We ran DFT (PBE) on GeSi2O6 (C2/c) (on the lattice of TiSi2O6) and found that its computed lowest direct band-gap energy E$_{dir}$ is 2.902 eV.

When CuHgSBr (Pmma) (biaxial ε$_∥$ = +3%, (100) plane) is calculated with DFT (PBE), the E$_{strain}$ is 5.231 meV/atom and the average of the two in-plane principal stresses (tension taken as positive) is 1.116 GPa.

We ran DFT (PBEsol) on alpha-cristobalite germanium(IV) oxide (P4$_1$2$_1$2) and found that its effective mass of electrons is 0.45 m_e.

We ran SevenNet-l3i5 (machine-learned potential) on magnesium silicon nitride (MgSiN$_2$) (P3m1) (+1.5% biaxial strain parallel to (0001), zero out-of-plane strain) and found that its E$_{strain}$ is 6.635 meV/atom and its average of the two in-plane principal stresses (tension taken as positive) is 6.100 GPa.

We ran DFT (PBE) on Al4TeSeP2 (Fmm2) and found that its electronic DOS in a window of about ±0.2 eV centered on the Fermi energy is 0.304 states/eV per atom.

When open-framework elemental silicon (Si24) is calculated with DFT (PBE), the G$_H$ is 47.71 GPa, the Young's modulus E in the Hill approximation is 118.8 GPa, the energy relative to the diamond cubic phase is 90.31 meV/atom, the Poisson's ratio (Hill) is 0.245 and the hardness (Vickers, empirical estimate) is 7.205 GPa. Measurements on Si (Fd-3m) find a Young's modulus of 160 GPa (roughly) and a Vickers hardness of 12 GPa. Measurements on Si (cubic, Fd-3m) find a Poisson's ratio of 0.28. Measurements on Si (phase not stated) find a shear modulus of 66.5 GPa (isotropic average).

We ran HSE06@PBE on tetragonal rutile tin(IV) oxide (-1.5% strain applied along the [001] axis) and found that its computed lowest direct band-gap energy E$_{dir}$ is 2.829 eV. When unstrained SnO2 (rutile, P42/mnm) is measured, the band gap is 3.5 eV.

When BaAlSiH (P3m1) (biaxial ε$_∥$ = +0.5%, (0001) plane) is calculated with DFT (PBE), the a-axis length is 4.350 Å, the c is 5.194 Å, the crystal density is 3.773 g/cm^3, the mean nearest-neighbor separation is 2.157 Å, the minimum first-shell coordination distance d$_{min}$ of Si is 2.545 Å and the longest Si–neighbour distance in the first coordination sphere is 2.545 Å. When unstrained BaAlSiH (P3m1) is measured, a = 4.309 Å (powder).